LDA gives hexagonal RhNiY [P-6m2] (remark: doubtful: the average over energy may be far from the value at the Fermi level itself, and can even change the other way) a DOS near E_F (about ±0.2 eV) of 0.518 states/eV per atom.
LDA gives orthorhombic HgAg4 [Immm] (remark: doubtful: it includes the strain energy of another functional's geometry) an enthalpy of formation of 0.0 eV per atom.
PBEsol predicts that Ca3AlGa2Si2TaO14 [C2] has a mean atomic volume of 12 Å³ per atom.
HSE06 gives Cd4SeTe3 [Pm] (-1% biaxial strain in the (001) plane) a lowest zone-center optical phonon frequency (negative if imaginary) of 29.49 cm^-1.
r2SCAN+D4 predicts that tetragonal Zn3Mg2Se5 [I-4m2] has a calculated minimum direct band gap of 2.312 eV.
r2SCAN predicts that tetragonal Al2Ga2InSb5 [I-4m2] (remark: without LO-TO splitting) has a highest phonon wavenumber at q = 0 (without LO–TO splitting) of 333 cm^-1.
PET-MAD-S 1.6 (machine-learned potential) gives trigonal Ta2TiSi2C5 [P3m1] a K_0 of 199 GPa.
LDA gives orthorhombic Cd4Se2STe [Cmmm] (remark: doubtful) a lowest zone-center optical phonon frequency (negative if imaginary) of -44.23 cm^-1.
WC gives rhombohedral KHI2 [R-3m] an enthalpy of formation of -0.9 eV per atom.
MS-PBEl predicts that trigonal TiSi5C6 [P3m1] has an enthalpy of formation of -0.2 eV per atom.
PBEsol gives B2 AlRu [Pm-3m] (biaxial ε_∥ = -1.5%, (110) plane) a calculated band gap of 0.0 eV. Experiment gives unstrained AlRu (Pm-3m) a band gap of 0 eV (metallic, no gap).
PBEsol predicts that monoclinic ThCaRb2O4 [P2/m] (biaxial ε_∥ = +2.4%, (010) plane) has a calculated band gap of 3.0 eV.
PET-OMat-S (machine-learned potential) predicts that tetragonal AlRh4Mg3 [P4/mmm] has an elastic stiffness constant C44 of 79.13 GPa, a VRH Poisson's ratio of 0.271, a v_L (polycrystal) of 5.489 km/s, an isotropic aggregate V_S of 3.077 km/s and a Debye temperature (elastic) of 415.8 K.
r2SCAN gives trigonal Na2TeF6 [P-31m] (remark: doubtful) an orientationally averaged effective hole mass (harmonic average) of 2.648 m0.
PBEsol gives hexagonal Ti4N2PAs [P-6m2] a crystal density of 5.551 g/cm3, an average nearest-neighbor distance ⟨d_NN⟩ of 2.216 Å, a lattice parameter along the a axis of 3.134 Å, a c of 11.44 Å and an average nearest-neighbor distance at the 3-coordinate Ti site of 2.115 Å.
PBEsol gives rhombohedral ZnCuPdSr [R3m] a lowest zone-center optical phonon frequency (negative if imaginary) of 70.43 cm^-1, a phonon resistivity ρ_ph perpendicular to c at T = 300 K of 8.815 micro-ohm cm, a 300 K lattice-scattering resistivity along c of 31.78 micro-ohm cm, an electron-phonon coupling constant λ of 0.314 and an electronic mean free path at T = 300 K of 11.38 nm.
PBEsol gives tetragonal CdNi6Nb [P4/mmm] a DOS near E_F (about ±0.2 eV) of 0.870 states/eV per atom, a Voigt–Reuss–Hill shear modulus of 86.54 GPa, a VRH Young's modulus of 227.0 GPa, an elastic stiffness constant C11 of 276.3 GPa, an elastic stiffness constant C12 of 166.1 GPa and an elastic stiffness constant C13 of 163.1 GPa.
HSE06 gives orthorhombic InCu2Zr [Pmmm] an enthalpy of formation of -0.1 eV per atom.
r2SCAN+rVV10 gives orthorhombic Ti3Si [Cmcm] an enthalpy of formation of -0.5 eV per atom.
HSE06+BSE predicts that hexagonal Y2CN2O2 [P63/mmc] (+1.5% [0001] uniaxial strain) has a binding energy of the lowest Q = 0 exciton of 0.742 eV and a BSE refractive index at 589 nm of 2.051.
r2SCAN50 predicts that rhombohedral Al2In3As5 [R3m] (+3% [0001] uniaxial strain) has a mean atomic volume of 26 Å³ per atom.
TPSS gives cubic AlCo2Si [Fm-3m] (biaxial ε_∥ = +0.8%, (110) plane) a total magnetic moment per atom of 0.3 μB/atom.
r2SCAN gives tetragonal Ag7Co [I4/mmm] (lattice fixed to that of CoPd7) (remark: without LO-TO splitting) a highest phonon wavenumber at q = 0 (without LO–TO splitting) of 239 cm^-1.
HSE06 predicts that orthorhombic CoB2 [Pmmn] has a lowest zone-center optical phonon frequency (negative if imaginary) of 55.10 cm^-1.